When B4NbTi3 (Pm, #6) ((010) in-plane biaxial strain of -3.6%) is calculated with DFT (PBE), the volume is 10.3 Å³ per atom. We ran r²SCAN+rVV10 on Be (P63/mmc, #194) (under 12 GPa) and found that its volume is 7.3 Å³ per atom. As measured, Be (P63/mmc) at ambient pressure has a volume of 8.11 Å³/atom (diffraction). We ran DFT (PBEsol) on ordered In0.5Ga0.5Te (I4/mcm, #140) and found that its lattice constant a is 8.021 Å, its c lattice constant is 6.989 Å, its volumetric mass density is 6.497 g/cc and its mean nearest-neighbour distance is 2.962 Å. We ran DFT (PBE) on ordered In0.75Al0.25P (Amm2, #38) and found that its volume is 24.9 Å³ per atom. We ran HSE06@PBE on ClF3 (Cmc21, #36) and found that its calculated bandgap energy is 4.61 eV. When O6RuSr2Ti (I4/m, #87) (lattice parameters set to Sr2HfRuO6 values) is calculated with DFT (PBE), the total magnetic moment per atom is 0.20 μB per atom. We ran DFT (PBEsol) on MgGeN2 (R3m) (+1.6% biaxial strain in the (0001) plane) and found that its lattice constant a is 3.251 Å, its c lattice constant is 16.10 Å, its volumetric mass density is 4.225 g/cc, its mean nearest-neighbour distance is 1.888 Å, its shortest bond length from Mg to its first coordination sphere is 2.010 Å and its largest Mg–ligand distance in the first coordination shell is 2.143 Å. When unstrained MgGeN2 (Pna21) is measured, the density is 4.41 g/cm³ (X-ray density, X-ray powder diffraction). When AgCu2Sn (Pmn21, #31) (under biaxial strain of +1% in the (001) plane, other dimensions fixed) is calculated with PET-OMAD-S (machine-learned potential), the strain energy is 2.154 meV atom⁻¹ and the ⟨σ_∥⟩ (tension positive) is 2.228 GPa. When MoNbS3Se (P3m1, #156) (ε_[1-100] = -1%, uniaxial) is calculated with GFN1-xTB (tight binding), the density of states within about 0.2 eV of the Fermi energy is 0.778 states/eV per atom, the strain energy is 0.571 meV atom⁻¹ and the uniaxial normal stress (compression negative) is -1.206 GPa. We ran DFT (PBE) on R8 Ge (R-3, #148) and found that its lattice constant a is 10.01 Å, its c lattice constant is 5.971 Å, its volumetric mass density is 5.582 g/cc, its mean nearest-neighbour distance is 2.511 Å, its shortest bond length from Ge to its first coordination sphere is 2.506 Å and its largest Ge–ligand distance in the first coordination shell is 2.561 Å. In the lab, Ge (Fd-3m) shows a density of 5.33 g/cm³ (300 K, intrinsic). We ran HSE06@PBE on GeHf2O8Si (Cmmm, #65) and found that its calculated bandgap energy is 3.46 eV. When ordered Hf0.5Ti0.5Se2 (P21/m, #11) (P21/m ordered phase, 25% dissimilar pairs) is calculated with PBEsol+SOC (remark: doubtful: it includes the strain energy of another functional's geometry), the E_rel (reference: P21/m ordering, 50% unlike pairs) is -5.055 meV atom⁻¹.